DFT results

When hexagonal Hf₂N₂S(112̄0) surface [P6₃/mmc, no. 194] (3.6 Å slab) is calculated with DFT-PBEsol, the IP is 5.5 eV. We ran HSE06@PBE on tetragonal Cs₃BrI₂(110) surface [P4/mmm, no. 123] (9.4 Å slab) and found that its computed direct band gap is 4.488 eV. We ran DFT-PBEsol on In2Ga2AsN3 [Pm] and found that its ρ is 6.407 g/cm^3, its avg. NN distance r_NN is 2.086 Å, its unit-cell parameter a is 5.923 Å, its b-axis lattice constant is 3.411 Å, its lattice constant c is 6.240 Å and its angle β between the conventional lattice vectors a and c is 92.23 °. We ran DFT-PBEsol on monoclinic ordered Cs₀.₅Rb₀.₅KSe₃ [Cm, no. 8] and found that its formation energy is -0.8 eV/atom. We ran DFT-r2SCAN on costibite cobalt antimony sulfide(100) surface [Pmn2₁, no. 31] (5.4 Å slab) and found that its magnetic moment is 0.2 μB/atom. When monoclinic Au₉HgSn₂(100) surface [C2, no. 5] (8.7 Å slab) is calculated with PBE+D3(BJ) (remark: doubtful: it includes the strain energy of another functional's geometry), the γ_surf is 1.0 J m-2. When orthorhombic NiAl₂(001) surface [Immm, no. 71] (16.0 Å slab) is calculated with DFT-r2SCAN (remark: doubtful: it includes the strain energy of another functional's geometry), the γ_surf is 1.8 J m-2. When cubic ordered TiNiSi₀.₇₅Ge₀.₂₅ [P4̄3m, no. 215] is calculated with MACE-MPA-0+D3(BJ) (machine-learned potential), the V/N is 14 Å^3/atom. When the (100) surface of Na4PdPtAs4 [C2/m] (20.4 Å film) is calculated with PW91, the vacuum work function is 2.1 eV. When cubic carbon(111) surface [Fd3̄m, no. 227] (d_slab = 18.6 Å, hydrogen termination) is calculated with DFT-PBE, the IP is 3.4 eV. When neutral Sn on the Se site (SnSe) (site 3 of 4) in a sheet of Sn₂GeS₂Se₄ (27-atom supercell) is calculated with DFT-r2SCAN, the E_vac − E_CBM is 4.9 eV. When a two-dimensional (2D) nanosheet of rhombohedral Sb₂Se₂Te [R3̄m, no. 166] (3L) is calculated with r2SCAN+D4, the E_vac − E_CBM is 4.7 eV. When cubic nickel hydride(001) surface [Fm3̄m, no. 225] (9.3 Å slab) is calculated with DFT-PBE, the γ_surf is 1.3 J m-2. We ran vdW-DF-cx on monoclinic AgGaSeTe(010) surface [Cc, no. 9] (8.6 Å slab) (remark: doubtful: it includes the strain energy of another functional's geometry) and found that its γ_surf is 0.4 J m-2. When the (110) surface of CdO [Fm-3m] (20.3 Å film) is calculated with DFT-PBE, the computed electronic band gap is 0.0 eV. Measurements on bulk CdO (Fm-3m) find an optical gap of 2.5 eV. When a neutral N vacancy (VN) (site 2 of 4) in rhombohedral ScAl₅N₆ [R3, no. 146] (relative to the pure elements, supercell of 24 atoms) is calculated with DFT-r2SCAN, the defect formation energy is 5.5 eV. We ran DFT-PBEsol on a Pt-for-Co substitution (PtCo) (site 2 of 4) in orthorhombic Ti₂NbCo₈Al [Pmm2, no. 25] (on 1 of 16 sublattice sites) and found that its electronic DOS in a window of about ±0.4 eV centered on the Fermi energy is 1.271 states/eV per atom, its total magnetic moment per cell is 0.019 μ_B and its largest atomic spin magnetic moment is 0.003 μ_B. We ran r2SCAN+rVV10 on Zr3SnO8 [R-3] (remark: doubtful: the cell and its end members may not have kept one structure) and found that its alloy formation enthalpy from the Pa3̄ parent compounds SnO₂ and ZrO₂ is 83.91 meV per atom. When a neutral P vacancy (VP) in rhombohedral boron subphosphide [R3̄m, no. 166] (28-atom supercell) is calculated with DFT-r2SCAN, the average outward movement of the atoms coordinating the defect site is 0.033 Å and the largest host-atom relaxation distance is 0.077 Å. We ran DFT-r2SCAN on Ti5C2N3 [C2/m] and found that its unit-cell parameter a is 10.00 Å, its b-axis lattice constant is 3.016 Å, its lattice constant c is 7.402 Å and its angle β between the conventional lattice vectors a and c is 119.4 °. We ran DFT (LDA) on a two-dimensional (2D) nanosheet of monoclinic ordered Sn₀.₅Ge₀.₅Se [P2₁/m, no. 11] (4L) and found that its IP is 4.9 eV. When tetragonal FeCoPtNi [P4mm, no. 99] is calculated with PET-OMat-S (machine-learned potential), the formation energy is -0.1 eV/atom. We ran HSE06@PBE on β-NaFeO2-type magnesium silicon nitride and found that its computed direct band gap is 5.937 eV. In experiments on MgSiN2 (Pna21), the smallest direct gap is 6.35 eV (film, optical transmittance). We ran BLYP on a neutral Zr-on-Pb antisite (site 1 of 2) in Pb3ZrTi2O9 [Pmm2] (30-atom cell, from the pure elements) (remark: doubtful: it includes the strain energy of another functional's geometry) and found that its defect formation energy is -2.5 eV. When hexagonal ordered Mg₀.₅Zn₀.₅Se [P6₃mc, no. 186] is calculated with rVV10, the computed direct band gap is 1.461 eV. When an Al-for-Si substitution (AlSi) in α-quartz silica (on 1 of 9 sublattice sites) is calculated with DFT-PBE, the energy of substitution is 2.3 eV. When a (110) slab of BYNO (thickness of about 9 Å, with substitution of the outermost O by Se) is calculated with DFT-PBEsol (remark: doubtful), the electronic DOS in a window of about ±0.2 eV centered on the Fermi energy is 0.406 states/eV per atom. When a neutral Li interstitial defect (Liᵢ) in tetragonal tin dioxide [I4/m, no. 87] (36-atom supercell) is calculated with DFT-PBE, the computed widest band gap in the vicinity of the Fermi level is 1.794 eV and the computed energy gap between occupied and unoccupied states is 0.000 eV. As measured, undoped SnO2 (tetragonal) has a band gap of 3.6 eV (bulk value). We ran DFT-PBEsol on orthorhombic TiMo(010) surface [Cmmm, no. 65] (6.9 Å slab) and found that its γ_surf is 2.4 J m-2. We ran HSEsol on orthorhombic TaVO₅(100) surface [Pmn2₁, no. 31] (9.4 Å slab) and found that its computed direct band gap is 3.211 eV. We ran DFT-r2SCAN on trigonal Ti₂CN(101̄0) surface [P3̄m1, no. 164] (7.8 Å slab) and found that its computed electronic band gap is 0.0 eV. We ran AM05 on a (112̄0) slab of PtCu (roughly 10 Å in thickness, corresponding to a {110} face of the cubic parent) (remark: doubtful) and found that its electronic DOS in a window of about ±0.2 eV centered on the Fermi energy is 0.571 states/eV per atom.